{"compound": "Mg0.889Pb0.111Se", "space_group": "Fm-3m", "system": "disordered solid solution", "method": "r2SCAN+rVV10", "atomic volume [A^3/atom]": 21.4}
{"compound": "Zn0.75Ni0.25Cr2O4", "space_group": "Fd-3m", "system": "random alloy", "method": "r2SCAN+U", "atomic volume [A^3/atom]": 10.3}
{"compound": "NbSe5", "space_group": "Cmcm", "method": "r2SCAN+rVV10", "atomic volume [A^3/atom]": 24.9}
{"compound": "MgGe0.125Si0.875N2", "space_group": "Pna2_1", "system": "disordered solid solution", "method": "DFT-r2SCAN", "atomic volume [A^3/atom]": 10.7}
{"compound": "Nb4VS8", "space_group": "P6_3/mmc", "method": "DFT-r2SCAN", "atomic volume [A^3/atom]": 18.2}
{"compound": "PuOI", "space_group": "P4/nmm", "lab value": "volume 24.97 Å³/atom (diffraction)", "method": "r2SCAN+rVV10", "atomic volume [A^3/atom]": 24.8}
{"compound": "Ba2CuGe", "space_group": "R3m", "method": "r2SCAN+rVV10", "atomic volume [A^3/atom]": 37.5}
{"compound": "MoO0.744S1.256", "space_group": "R3m", "system": "disordered solid solution", "method": "r2SCAN+rVV10", "atomic volume [A^3/atom]": 16.4}
{"compound": "MoTe2", "space_group": "Cmce", "lab value": "MoTe2 (P63/mmc): volume 24.96 Å³/atom (diffraction)", "method": "r2SCAN+rVV10", "atomic volume [A^3/atom]": 26.3}
{"compound": "NaAg2TcBr8", "space_group": "P2/m", "method": "r2SCAN+rVV10", "atomic volume [A^3/atom]": 27.3}
{"compound": "Dy6Mn23", "space_group": "Fm-3m", "method": "DFT-r2SCAN", "atomic volume [A^3/atom]": 17.7}
{"compound": "Y0.5Ba0.5Si", "space_group": "Cmcm", "system": "random alloy", "method": "DFT-r2SCAN", "atomic volume [A^3/atom]": 26.3}
{"compound": "Eu0.75Bi0.25VO4", "space_group": "I4_1/amd", "system": "disordered solid solution", "method": "DFT-r2SCAN", "atomic volume [A^3/atom]": 14.0}
{"compound": "Rh0.75Pt0.25", "space_group": "Fm-3m", "system": "disordered solid solution", "method": "DFT-r2SCAN", "atomic volume [A^3/atom]": 14.1}
{"compound": "Al1.875Y0.125O3", "space_group": "R-3c", "system": "random alloy", "method": "DFT-r2SCAN", "atomic volume [A^3/atom]": 8.8}
{"compound": "Ca0.75Y0.25Mn2Ge2", "space_group": "I4/mmm", "system": "random alloy", "method": "DFT-r2SCAN", "atomic volume [A^3/atom]": 18.6}
{"compound": "Ta2Pt3S8", "space_group": "Pbam", "method": "DFT-r2SCAN", "atomic volume [A^3/atom]": 20.7}
{"compound": "ZrAgAl", "space_group": "P-6m2", "method": "DFT-r2SCAN", "atomic volume [A^3/atom]": 18.6}
{"compound": "Ti0.875V0.125O2", "space_group": "P4_2/mnm", "system": "disordered solid solution", "method": "r2SCAN+U", "remark": "The cell didn't keep the structure that is given, since the atoms of one kind of site moved 0.10 Å together, so its values are those of a distorted form", "atomic volume [A^3/atom]": 10.4}
{"compound": "Mg0.5Hf0.5Rh", "space_group": "Pm-3m", "system": "disordered solid solution", "method": "DFT-r2SCAN", "atomic volume [A^3/atom]": 16.0}
{"compound": "Rh0.5Fe1.5MnAl", "space_group": "I4mm", "system": "disordered solid solution", "method": "DFT-r2SCAN", "atomic volume [A^3/atom]": 13.1}
{"compound": "Cu0.375Ge0.625Se", "space_group": "Pnma", "system": "disordered solid solution", "method": "r2SCAN+rVV10", "remark": "The cell didn't keep the structure that is given, since its atoms moved up to 1.9 Å from their sites, so its values are those of a distorted form", "atomic volume [A^3/atom]": 20.6}
{"compound": "Sr2V0.733Ir0.267O4", "space_group": "I4/mmm", "system": "disordered solid solution", "method": "r2SCAN+U", "remark": "One of its two starts of the spins gave no result, and may have been far lower, so its energies are only upper limits", "atomic volume [A^3/atom]": 13.3}
{"compound": "Ca0.917Ni0.083Nb2O6", "space_group": "Pbcn", "system": "disordered solid solution", "method": "r2SCAN+U", "atomic volume [A^3/atom]": 12.5}